Simulation summary

Within PBEsol, a neutral aluminum-site vacancy in aluminum gallium nitride Al3GaN4 in Pm-3m, No. 221 (32-atom simulation cell) (remark: doubtful: the moment doesn't fit the electron count, so bands are partly filled on this k-mesh) is found to have a total spin magnetic moment of the cell of 0.699 μB and a highest spin moment of any atom of 0.040 μB.

Within PBEsol, a neutral oxygen self-interstitial in Zr2SiGeO8 in I-4, No. 82 (24-atom simulation cell) is found to have a largest atomic shift in the host crystal of 0.966 Å.

A substitutional iodine impurity at the selenium site (next to 2 As and 4 Sb) in AsSbSeTe2 in C2, No. 5 (1/6 substitution) was studied in MACE-MPA-0 (machine-learned potential), where its substitution energy E_sub equals -0.01 eV.

An isolated sheet of In2SeS in P3m1, No. 156 (number of layers: 2) was studied in vdW-DF-C09, where its E_vac − E_VBM equals 5.77 eV.

Within PBEsol, B2 NiAl in Pm-3m is found to have a unit cell dimension a of 2.863 Å. Experiment gives it a = 2.887 Å (B2).

the Mo-W-Al compound Mo2WAl in Imm2, No. 44 was studied in r2SCAN, where its volume equals 15.5 Å³ per atom.

InGaS3 in R3c was studied in PET-OMAD-S (machine-learned potential), where its ΔEf equals -0.55 eV/atom.

the ilmenite-type magnesium metagermanate(11-20) surface in R-3, No. 148 (4.9 Å slab) was studied in HSE06@PBE, where its theoretical band gap equals 4.48 eV. Experimentally, bulk MgGeO3 (Pbca) has an optical gap of 5.68 eV (polycrystal, 295 K, diffuse reflectance).

A neutral phosphorus self-interstitial in magnesium phosphide in P-3m1, No. 164 (30-atom simulation cell) was studied in HSE06, where its theoretical occupied-unoccupied gap equals 0.000 eV and its highest spin moment of any atom equals 0.138 μB.

An isolated sheet of hafnium nitride iodide in R-3m, No. 166 (number of layers: 2) was studied in r2SCAN, where its E_vac − E_VBM equals 5.24 eV.

the In4NP3(11-20) surface in R3m, No. 160 (6.1 Å slab) was studied in r2SCAN (remark: doubtful: it includes the strain energy of another functional's geometry), where its γ_surf equals 0.69 J/m^2.

Within PBEsol, the (11-20) surface of HgZnSSe in P3m1 (10.1 Å film) is found to have an E_vac − E_VBM of 5.52 eV.

The (010) surface of HfZrO4 in Pc (10.1 Å film) was studied in BLYP, where its EA equals 3.47 eV.

A neutral oxygen self-interstitial in indium gallium oxide InGaO3 in R-3, No. 148 (40-atom simulation cell) was studied in PBEsol, where its largest atomic shift in the host crystal equals 0.880 Å.

the TiSiGe(110) surface in F222, No. 22 (4.3 Å slab) was studied in r2SCAN, where its WF equals 3.86 eV.

Within HSE06, a substitutional selenium impurity at the iodine site in silver iodide in I-4m2, No. 119 ((001)-oriented, in-plane biaxial strain of +3%, 1 of 16 sites doped) is found to have a theoretical largest gap near EF of 1.765 eV, a theoretical occupied-unoccupied gap of 0.331 eV and a highest spin moment of any atom of 0.273 μB. In the lab, undoped AgI (phase not stated) shows a band gap of 2.8 eV (direct).